Computed values

crystal, symmetry, method, remark, result, measured
KFeCl3, Pnma, PBEsol+DMFT at 600 K, -, magnetic-ion contribution to the states at the poorer edge of that gap 91 %, -
Hf2VTe2, I4/mmm, r2SCAN+rVV10, -, formation energy -0.61 eV/atom, -
Cs2CoO3, Cmce, r2SCAN+U, -, crystallographic density D_x 4.76 g/cm3; energy relative to competing phases -18 meV atom⁻¹, -
Tl3TaTe4, I-43m, PBE, -, theoretical VBM–CBM gap 1.55 eV, -
MnFeAs, P-62m, r²SCAN, -, volume per atom 14.2 A^3/atom, volume 13.38 Å³/atom (diffraction)
α-GeS, -, HSE06, -, theoretical VBM–CBM gap 1.69 eV, "band gap 1.59 eV (single crystal, room-temperature absorption)"
K2MgPdF6, P4/mmm, r²SCAN, -, net spin moment 0.00 μ_B/atom, -
Li5Ni3O8, Cm, r2SCANh, -, theoretical VBM–CBM gap 1.81 eV, -
LiBH4, F-43m, PBE, -, formation energy -0.28 eV/atom, LiBH4 (Pnma): formation enthalpy -45 kcal/mol (298 K)
Ti2Ni2GeSi, Pmc21, r²SCAN, -, net spin moment 0.00 μ_B/atom, -
TiSb, P213, PBEsol, -, net spin moment 0.00 μ_B/atom, -
Rb2ZnI4, P21/m, HSEsol, -, theoretical VBM–CBM gap 4.17 eV, -
CaCoGe, Pnma, r²SCAN, -, net spin moment 0.00 μ_B/atom, -
LiBiO2, Ibam, r²SCAN, -, volume per atom 14.7 A^3/atom, volume 14.51 Å³/atom (diffraction)
TbMnO4, I41/amd, r2SCAN+U, -, volume per atom 13.2 A^3/atom, -
Pt3BrCl5, P21, r2SCAN+rVV10, -, net spin moment 0.00 μ_B/atom, -
Cs2SiAs2, Ibam, r²SCAN, -, theoretical VBM–CBM gap 1.44 eV, -
Ba2PbI3F3, P4/nmm, HSE06, -, theoretical min. direct gap 3.07 eV, -
ScCr2O3Cl3, Pmmn, r2SCAN+rVV10, -, crystallographic density D_x 3.36 g/cm3; energy relative to competing phases 48 meV atom⁻¹; cohesive energy 5.15 eV/atom, -
Rb2SmScTe4, R-3m, r2SCAN+rVV10, 4f levels left out, theoretical min. direct gap 1.55 eV, -
Mg3Ni2F12, R3, HSE06, -, E_g (HSE06) 2.50 eV, -
GdPt, Fm-3m, PBE, -, crystallographic density D_x 11.88 g/cm3; energy relative to competing phases 130 meV atom⁻¹; cohesive energy 5.70 eV/atom; electronic DOS g(E_F) 0.61 per eV per atom, -
BiCoIrO6, P312, r²SCAN, -, net spin moment 0.00 μ_B/atom, -
BaCrTeO6, Cc, r2SCAN+U, -, volume per atom 14.8 A^3/atom, -